r2SCAN gives Lu2Si3N4O3 (space group P-421m) a compression modulus of 174 GPa.
r2SCAN predicts that Ru9Rh (space group P-6m2) (-1% biaxial strain in the (0001) plane) has a volume per atom of 13.4 Å³/atom.
PBE+U gives LuNi2O4 (space group C2/m) a highest spin magnetic moment among all atomic sites of 1.660 μ_B.
PBE gives ScTaMo2 (space group P2/m) (+2% biaxial strain in the (001) plane) a lattice constant a of 2.894 angstrom, a unit-cell parameter b of 4.569 angstrom, a cell parameter along the c axis of 5.450 angstrom, a crystal density of 9.736 g/cm3, a nearest-neighbor distance averaged over all atoms of 2.797 angstrom and a min. Ta–1NN distance of 2.784 angstrom.
PBEsol gives cubic GaAs (-1% biaxial strain in the (110) plane) a volume per atom of 22.4 Å³/atom. In the lab, unstrained GaAs (F-43m) shows a volume of 22.59 Å³/atom (diffraction).
PW91 gives ilmenite (TiFeO3) a net magnetization of 0.80 μB/atom.
PBEsol predicts that Cr2AlB2 MAB phase has a crystal density of 5.484 g/cm3, a nearest-neighbor distance averaged over all atoms of 2.009 angstrom, a lattice constant a of 2.902 angstrom, a unit-cell parameter b of 10.98 angstrom, a cell parameter along the c axis of 2.901 angstrom and an average distance from the Cr site to its 6 nearest neighbors of 2.152 angstrom. In experiments on Cr2AlB2 (Cmmm), a = 2.939, b = 11.06, c = 2.971 Å (powder X-ray diffraction, on the paper's own axes).
Stillinger-Weber (force field) gives zinc blende CdTe (space group F-43m) (-1.5% uniaxial strain along [111]) a total energy per atom referenced to zero strain of 1.067 meV per atom and a stress along the uniaxial loading direction (positive for tension) of -0.657 GPa.
r2SCAN predicts that a two-dimensional structure of SnPtSe4 has a conduction band minimum below the vacuum level of 4.74 eV.
PET-OMat-S (machine-learned potential) gives rutile-type NiF2 a Voigt–Reuss–Hill shear modulus of 45.59 GPa, an E_VRH of 120.1 GPa, a Poisson's ratio (Voigt–Reuss–Hill average) of 0.317, a polycrystalline longitudinal sound velocity of 6.046 km/s, a vt (polycrystal) of 3.131 km/s and a θD from the mean sound velocity of 462.2 K. In experiments on it, the shear modulus is 45.9 GPa, the Poisson's ratio is 0.331 (rutile, 300 K, Hill average from single-crystal elastic constants, ultrasonic pulse), the longitudinal speed of sound is 6.147 km/s (rutile, 300 K, isotropic Hill average from single-crystal elastic constants, ultrasonic pulse), the transverse speed of sound is 3.088 km/s (rutile, 300 K, isotropic Hill average from single-crystal elastic constants, ultrasonic pulse) and the Debye temperature is 459 K (single crystal, from elastic constants).
r2SCAN predicts that Zr2Nb3C2N3 (space group Cm) (remark: doubtful: it includes the strain energy of another functional's geometry) has a formation enthalpy of -1.20 eV per atom.
PET-MAD-S 1.6 (machine-learned potential) predicts that Ba2Ag2PBi (space group P-6m2) (+1.5% biaxial strain in the (11-20) plane) has a volume per atom of 30.3 Å³/atom.
PBE+U predicts that Li2VO3 (space group Cc) (spins alternating (100) planes) has a highest spin magnetic moment among all atomic sites of 0.992 μ_B.
PET-OMat-S (machine-learned potential) gives MnPtNi6 (space group Fm-3m) a volume per atom of 11.7 Å³/atom.
PBE+D3(BJ) predicts that WNbS2Se2 (space group P3m1) (-3% biaxial strain in the (0001) plane) has a lattice constant a of 3.188 angstrom, a cell parameter along the c axis of 12.48 angstrom, a crystal density of 7.541 g/cm3, a nearest-neighbor distance averaged over all atoms of 2.460 angstrom, a min. S–1NN distance of 2.404 angstrom and a maximum first-shell bond length around sulfur of 2.427 angstrom.
GFN1-xTB (tight binding) predicts that rock salt AgCl (space group Fm-3m) (+1.5% uniaxial strain along [110]) has a total energy per atom referenced to zero strain of 0.150 meV per atom and a stress along the uniaxial loading direction (positive for tension) of 0.157 GPa.
PET-OMAD-S+D3(BJ) (machine-learned potential) gives Cd4HgTe5 (space group I-4) (+1% biaxial strain in the (001) plane) a volume per atom of 33.2 Å³/atom.
LDA gives Zr2GaBi (space group Amm2) (+1.5% shear strain between [001] and [010]) a theoretical energy band gap of 0.00 eV.
LDA predicts that a two-dimensional structure of HfSe2 (+2.4% uniaxial strain in its plane, at right angles to a shortest lattice vector) has an ionization energy of 5.59 eV.
PET-OMat-S (machine-learned potential) predicts that CoPt2Ni (space group P3m1) (+1.5% biaxial strain in the (0001) plane) has a volume per atom of 13.8 Å³/atom.
GFN1-xTB (tight binding) predicts that a two-dimensional structure of C (-1% biaxial strain in its plane) has a total energy per atom referenced to zero strain of 8.083 meV per atom and an average in-plane stress σ2D (+ tensile, − compressive) of -5.077 N/m.
PBEsol gives ScCu2GaO4 (space group P312) (-1.5% biaxial strain in the (0001) plane) a lattice constant a of 5.277 angstrom, a cell parameter along the c axis of 11.48 angstrom, a crystal density of 5.504 g/cm3, a nearest-neighbor distance averaged over all atoms of 1.884 angstrom, a min. O–1NN distance of 1.829 angstrom and a maximum first-shell bond length around oxygen of 2.107 angstrom.
PBEsol predicts that a sheet of Sn4SeS7 has a hole conductivity effective mass (directional harmonic mean) of 0.469 m₀.
SCAN predicts that In3PAsSb (space group P3m1) has a volume per atom of 29.2 Å³/atom.
PBEsol gives ordered PbZr0.5Ti0.5O3 (space group P4mm) (remark: without LO-TO splitting) a top zone-centre optical mode of 786 cm⁻¹.
mBJ gives YIn4N5 (space group I4/m) (-0.75% biaxial strain in the (001) plane) a theoretical energy band gap of 1.53 eV.
PBEsol predicts that Cr2MnSb3 (space group P-3m1) (+1% biaxial strain in the (0001) plane, other dimensions held) has a net magnetization of 1.35 μB/atom.
rev-vdW-DF2 gives CdPb2Te3 (space group C2) a compression modulus of 32 GPa.
HSE06@PBE predicts that Cs4MgAs2Cl12 (space group R-3m) (-0.5% biaxial strain in the (10-10) plane) has a theoretical lowest direct band-gap energy E_dir of 4.148 eV.
r2SCAN predicts that Ga3NAs2 (space group I-4m2) has a volume per atom of 18.4 Å³/atom.
GW (G0W0 from PBE) gives ordered In0.5Ga0.5Se0.5Te0.5 (space group R3m) (+1.5% biaxial strain in the (0001) plane) (remark: doubtful: the step to a band edge, which was taken from another method's bands, may not hold here) a theoretical energy band gap of 0.00 eV.
PET-OMAD-S (machine-learned potential) predicts that W6ZnSiS6 (space group P-6) has a volume per atom of 16.5 Å³/atom.